crystal & symmetry & system & theory & V/N [Å³/atom] & observed \\
\hline
HfFeIrGa & F-43m & - & MACE-MPA-0 (machine-learned potential) & 15 & - \\
half-Heusler TaRhSn & - & biaxially strained by +4.5% in the (001) plane & N12 & 20 & - \\
PbGe2Si5 & R3m & - & optPBE-vdW & 24 & - \\
orthorhombic NiZnSi & Imma & - & PBEsol & 14 & - \\
tetragonal KInTe$_{2}$ & I-4m2 & - & TPSS & 38 & KInTe2 (I4/mcm): volume 33.53 Å³/atom (diffraction) \\
orthorhombic BaSbBi & Cmmm & at 4.5 GPa & MACE-MPA-0 (machine-learned potential) & 33 & - \\
RbK₃Br₄F₄ & Amm2 & - & PBEsol & 24 & - \\
TaHfWMo & F-43m & - & PET-OMat-S (machine-learned potential) & 18 & - \\
trigonal ScInAlN$_{3}$ & P-3m1 & - & r2SCAN+SOC & 11 & - \\
NiAg & R-3m & - & HSE06 & 15 & - \\
orthorhombic KS & Immm & - & PBEsol & 32 & - \\
monoclinic BaCaB$_{2}$O$_{5}$ & C2 & - & PBEsol & 13 & - \\